formula, space group, case, experiment, method, remark, result
ScTaO4 (scandium orthotantalate), "P-4m2, no. 115", at p = 3 GPa, -, LDA, -, cell volume per atom 9.9 A^3/atom
BeMg3S3Se, "R3m, no. 160", -, -, PET-OMAD-S (machine-learned potential), -, c44 12.31 GPa; Poisson's ratio from the Hill-averaged bulk and shear moduli 0.364; longitudinal wave speed c_L in a polycrystal 5.699 km/s; transverse elastic wave velocity in the polycrystal 2.638 km/s; θ_D from elastic constants 319.8 K
CoAl, R-3m, +0.75% uniaxial strain along [11-20], -, PBEsol, -, "DOS near E_F (about ±0.2 eV) 0.888 states/eV per atom; mean magnitude of the group velocity on the Fermi surface 3.480 10⁵ m/s; spin polarisation of the electronic states near the Fermi level -27.54 %; largest local magnetic moment (spin contribution) 0.643 μB; E(ε) − E(0) 0.159 meV per atom; σ (uniaxial, tension positive) 0.718 GPa"
Ga2AlSb3, Imm2, "+3.6% biaxial strain in the (001) plane, other dimensions held", -, PBE, -, direction-averaged in-plane stress σ_ip (positive for tension) 3.172 GPa
cubic trisilicon tetranitride, -, at p = 6 GPa, "Si3N4 (P63/m) at ambient pressure: volume = 10.40 Å³/atom (295 K, diffraction)", PBEsol, -, cell volume per atom 8.1 A^3/atom
IrAl5, "R-3c, no. 167", -, -, PBEsol, -, DOS near E_F (about ±0.4 eV) 0.411 states/eV per atom
AlGa3N4, "P3m1, no. 156", -2.25% axial strain along [11-20] at fixed cross-section, -, AM05, -, "harmonic mean of the directional hole effective masses 0.508 m_0; E(ε) − E(0) 6.292 meV per atom; σ (uniaxial, tension positive) -8.105 GPa"
W2MoS3Se3, "Cm, no. 8", -1.6% equibiaxial strain in (001), -, PBE+D3(BJ), -, maximum first-shell bond length around selenium 2.538 Å; ε_zz (z normal to the (001) plane) 0.444 %
Sc2AlN3, "P-3m1, no. 164", +2.4% [0001] uniaxial strain, -, GW (G0W0@PBEsol), -, calculated E_g (direct) 2.830 eV
PbCaHf2O6, "I-42m, no. 121", -, -, r2SCAN, -, calculated E_g (direct) 3.921 eV
Al4HfZrC5, "R3m, no. 160", -, -, SevenNet-l3i5 (machine-learned potential), -, c44 117.4 GPa
NaLaHf2O6, "Imm2, no. 44", -, -, HSE06@PBE, -, calculated E_g (direct) 6.005 eV
Sc4C3N, Pm-3m, -, -, LDA, -, ΔE_f -0.71 eV atom⁻¹
KAsO2 (potassium metaarsenite), "R-3m, no. 166", -, KAsO2 (Pbcm): volume = 18.03 Å³/atom (diffraction), PBEsol, -, cell volume per atom 14.1 A^3/atom
GaBP2, R3m, -, -, PBEsol, doubtful: the gap is so narrow that the bands may be inverted, m_e* 0.31 m_0
Sr2ZrTiS6, P-3m1, -, -, SevenNet-0 (machine-learned potential), without LO-TO splitting, highest-frequency Γ mode without LO–TO splitting 370 1/cm
cadmoselite (cadmium(II) selenide), -, -, volume = 28.05 Å³/atom (diffraction), PW91, -, cell volume per atom 29.5 A^3/atom
La5AgPb3, "P63/mcm, no. 193", +1.6% equibiaxial strain in (10-10), -, PBE, -, E(ε) − E(0) 3.467 meV per atom; direction-averaged in-plane stress σ_ip (positive for tension) 1.049 GPa
Cu2CdSnO4, "P-3m1, no. 164", at p = 1 GPa, -, PBE+D3(BJ), -, cell volume per atom 12.7 A^3/atom
PFeO3, "P4mm, no. 99", at p = 5 GPa, -, PBEsol, -, density ρ 4.159 g/cm3; average nearest-neighbor distance 1.838 Å; mean first-shell distance at the Fe site 1.729 Å
Ni2GaBi, "Pmc21, no. 26", +2.4% [001] uniaxial strain, -, PBE, -, DOS near E_F (about ±0.2 eV) 0.358 states/eV per atom
InSb (indium(III) antimonide), -, -, "shear modulus = 22.1 GPa (isotropic average of measured elastic constants), Young's modulus = 61.9 GPa (zincblende, isotropic polycrystal average), C11 = 67.2 GPa (single crystal, 298 K, adiabatic), C12 = 36.7 GPa (single crystal, 298 K, adiabatic), C44 = 30.2 GPa (cubic ZnS structure), Poisson's ratio = 0.298 (isotropic average of measured elastic constants)", MS2, -, isotropic shear modulus μ (Hill approximation) 18.42 GPa; VRH Young's modulus 48.31 GPa; c11 59.95 GPa; c12 34.01 GPa; c44 23.31 GPa; Poisson's ratio from the Hill-averaged bulk and shear moduli 0.311
LaLuO3 (lanthanum lutetium oxide), "P3m1, no. 156", -, -, PBEsol, -, harmonic mean of the directional hole effective masses 1.082 m_0
Pt2MnGa, "Fm-3m, no. 225", -, -, r2SCAN, doubtful: the cell is unstable against strain in DFT, c11 139.4 GPa; c12 210.3 GPa; c44 74.84 GPa
MnBi2P2I2, "R-3m, no. 166", -, -, LDA, -, net spin moment 0.66 Bohr magnetons per atom
MgCd2ZnS4, "P3m1, no. 156", -, -, PET-OMAD-S (machine-learned potential), -, ΔE_f -0.86 eV atom⁻¹
BiAl3O6, R3, -, -, SevenNet-0 (machine-learned potential), -, isotropic shear modulus μ (Hill approximation) 83.92 GPa; VRH Young's modulus 214.2 GPa; c11 318.1 GPa; c12 129.6 GPa; c13 75.26 GPa; c33 257.5 GPa
FeMn7C2, "P4/mmm, no. 123", -, -, PBEsol, doubtful, net spin moment 0.14 Bohr magnetons per atom
ScN (scandium mononitride), "P63/mmc, no. 194", -, -, vdW-DF-cx, -, m_e* 0.34 m_0
ScAgSTe, "Pmm2, no. 25", -, -, r2SCAN, -, cell volume per atom 23.5 A^3/atom
β-V2N, P-31m, -, formation enthalpy = -264.5 kJ/mol (298 K), r²SCAN+rVV10, doubtful: it includes the strain energy of another functional's geometry, ΔE_f -1.16 eV atom⁻¹
TiWO5, "Pmn21, no. 31", -, -, PBE, -, length of lattice vector a 3.802 Å; b lattice parameter 3.939 Å; c-axis lattice parameter 12.66 Å; density ρ 5.462 g/cm3; average nearest-neighbor distance 1.807 Å; minimum first-shell distance around O 1.687 Å